DFT results

orthorhombic CoCu3 (Cmmm) / DFT (r2SCAN) / volume per atom 11.4 Å³/atom
Zn5Ir6Al (Immm), +1% uniaxial strain along [100] / SevenNet-0 (machine-learned potential) / volume per atom 14.0 Å³/atom
trigonal BiInF6 (P-3) / DFT (r2SCAN) / volume per atom 16.5 Å³/atom
orthorhombic Ge5Se4Te (Immm) / DFT (r2SCAN) / volume per atom 23.0 Å³/atom
zinc-blende aluminium arsenide / SCAN / volume per atom 22.8 Å³/atom; vs lab value: volume = 22.67 Å³/atom (diffraction)
monoclinic TlCu3Se2 (C2/m), +3% biaxial strain in the (001) plane / r²SCAN50 / volume per atom 20.8 Å³/atom
tetragonal Si5C3 (P-4m2) / DFT (r2SCAN) / volume per atom 13.3 Å³/atom
tetragonal Pu2Pt2Ge (P4/mbm) / hybrid DFT (HSE06) (remark: not the ground state; doubtful: the cell isn't fully relaxed) / volume per atom 22.2 Å³/atom
orthorhombic Ni3AuCu2Sn2 (Amm2) / DFT (r2SCAN) / volume per atom 14.1 Å³/atom
tetragonal Rh3IrAl4 (P4/mmm), at 10 GPa / hybrid DFT (HSE06) / volume per atom 12.6 Å³/atom
tetragonal Pb3Hg2S5 (I4/mmm) / DFT-PBEsol / volume per atom 23.7 Å³/atom
tetragonal Mn2FePtCo2 (P4mm) / MACE-MPA-0 (machine-learned potential) / volume per atom 12.9 Å³/atom
ZrAl3-type MnPd3 / MACE-MPA-0 (machine-learned potential) (remark: not the ground state) / volume per atom 15.4 Å³/atom; vs lab value: volume = 14.83 Å³/atom (diffraction)
triclinic Li4B4TeSSe6 (P1) / DFT-PBEsol / volume per atom 17.6 Å³/atom
orthorhombic Sn3GeO8 (Immm), -0.8% biaxial strain in the (001) plane / MACE-MPA-0 (machine-learned potential) / volume per atom 11.7 Å³/atom
Ce2MnCuSi4 (Amm2) / PET-OMat-S (machine-learned potential) / volume per atom 17.6 Å³/atom